Crystal, Space group, System, Method, Remark, Result, lab value
Co5Ni2Cu, P3m1, -, GGA-PBEsol, -, mass density 9.326 g/cm^3; mean distance to the closest neighbouring atom 2.434 angstrom; cell length a 2.465 angstrom; lattice parameter c 16.09 angstrom; average nearest-neighbor distance at the 12-coordinate Ni site 2.466 angstrom, -
ordered SnSe0.25Te0.75, R-3m, -, GGA-PBE, -, volume 32 Å^3/atom, -
δ-Pd2Al3, -, +3% biaxial strain parallel to (11-20), GGA-PBEsol, -, out-of-plane strain ε⊥ for the (11-20) orientation -2.446 %, -
vanadium(IV) selenide, -, "two-dimensional crystal, in the NbSe2 lattice", GGA-PBEsol, -, magnetic moment per atom 0.3 μ_B/atom, -
NbPBr, P-6m2, -, r²SCAN+rVV10, doubtful, N(E) within ~0.2 eV of EF 0.391 states/eV per atom, -
cadmium monosulfide, P63mc, -, HSE06, -, calculated energy gap 2.2 eV, "CdS (phase not stated): band gap = 2.42 eV (direct, bulk)"
sodium manganese vanadium oxide (NaMnVO4), Pnma, -, r²SCAN, -, maximum spin magnetic moment on a single atom 4.490 μB, -
Hf5SiN8, I-4, -, GGA-PBE, doubtful: it includes the strain energy of another functional's geometry, enthalpy of formation -1.3 eV atom⁻¹, -
GaAl2BN4, Fmm2, -, GGA-PBE, -, volume 10 Å^3/atom, -
AlBN2, Imm2, uniaxially strained by -0.8% along [010], PET-MAD-S 1.6+D3(BJ) (machine-learned potential), -, volume 10 Å^3/atom, -
cesium rhodium silver carbide (Cs4RhAgC4), P-3m1, -, PET-OMat-S (machine-learned potential), -, Hill shear modulus 8.94 GPa; E_VRH 24.19 GPa; stiffness matrix element C11 28.31 GPa; stiffness matrix element C12 19.04 GPa; stiffness matrix element C13 5.42 GPa; stiffness matrix element C33 181.1 GPa, -
Zr2AgC, P63/mmc, -0.5% biaxial strain in the (0001) plane, GGA-PBEsol, -, calculated energy gap 0.0 eV, -
vanadium(III) nitride, P-6m2, in the NbN lattice, r²SCAN, -, Fermi-surface average of vF 2.184 10⁵ m/s, -
2H-molybdenum(IV) telluride, -, uniaxially strained by -1% along [11-20], r²SCAN+rVV10, without LO-TO splitting, highest optical phonon frequency at Γ 293 cm⁻¹, unstrained MoTe2 (P63/mmc): highest zone-centre phonon = 290 cm⁻¹ (micro-Raman)
indium scandium nitride (In2Sc5N7), I-4m2, -, PET-OMat-S (machine-learned potential), -, stiffness matrix element C44 63.40 GPa; ν_VRH 0.344; polycrystalline longitudinal sound velocity 6.638 km s⁻¹; isotropic aggregate VS 3.237 km s⁻¹; elastic Debye temperature θD 438.4 K, -
ordered Ta3Ge0.5Si0.5, Pm-3, +0.5% biaxial strain parallel to (110), SevenNet-0 (machine-learned potential), -, volume 17 Å^3/atom, -
ZnGeN2, R3m, +2.25% shear strain between [11-20] and [1-100], revPBE+D3(BJ), without LO-TO splitting, highest optical phonon frequency at Γ 753 cm⁻¹, "unstrained ZnGeN2 (Pna21): highest zone-centre phonon = 785.9 cm⁻¹ (single crystal, polarized micro-Raman)"
Ti7CoSi8, Pm, -, LDA, -, N(E) within ~0.4 eV of EF 0.584 states/eV per atom, -
ordered Mg0.5Zn0.5Te, P3m1, -1.2% biaxial strain parallel to (0001), CHGNet 0.3.0 (machine-learned potential), -, "energy difference ΔE with respect to the unstrained lattice 1.232 meV atom⁻¹; average in-plane normal stress (+ tensile, − compressive) -0.504 GPa", -
intermetallic MnFe2Co2, Fmmm, -, GGA-PBEsol, -, enthalpy of formation 0.1 eV atom⁻¹, -
cadmium metastannate, C2/m, in the ZnSnO3 lattice, GGA-PBEsol, -, hole effective mass mh* harmonically averaged over directions 1.389 mₑ, -
InBP2, R3m, -, LDA, -, volume 18 Å^3/atom, -
GeMoN2F4, Amm2, -, HSE06, -, calculated energy gap 4.0 eV, -
potassium scandium silver oxide (KScAg4O4), I-4m2, at 20 gigapascals, r²SCAN, -, volume 13 Å^3/atom, -
CsBrF, I4/mmm, -0.75% biaxial strain parallel to (001), GGA-PBE, -, "hole effective mass mh* harmonically averaged over directions 2.808 mₑ; energy difference ΔE with respect to the unstrained lattice 0.438 meV atom⁻¹; average in-plane normal stress (+ tensile, − compressive) -0.319 GPa", -
copper tin oxide (CuSnO2), P4mm, -, rev-vdW-DF2, -, cell length a 3.850 angstrom; mass density 5.722 g/cm^3; mean distance to the closest neighbouring atom 2.031 angstrom, -
CsAuSe, Cmcm, -, PW91, -, calculated energy gap 1.7 eV, -
Zn6B2C3O3, Pmm2, at 6 gigapascals, GGA-PBE, -, N(E) within ~0.4 eV of EF 0.183 states/eV per atom, -
ordered Zn0.75Hg0.25Te, R3m, -, MACE-MPA-0 (machine-learned potential), -, enthalpy of formation -0.4 eV atom⁻¹, -
In2AsN, P-4m2, "biaxially strained by -3% in the (001) plane, cell otherwise fixed", r²SCAN+rVV10, -, "energy difference ΔE with respect to the unstrained lattice 25.70 meV atom⁻¹; average in-plane normal stress (+ tensile, − compressive) -6.730 GPa", -
intermetallic TiCo, P-6m2, -, GGA-PBE, -, N(E) within ~0.2 eV of EF 1.329 states/eV per atom; Fermi-surface average of vF 2.265 10⁵ m/s, -
indium aluminum phosphide (In2AlP3), Cc, -, GGA-PBEsol, -, volume 24 Å^3/atom, -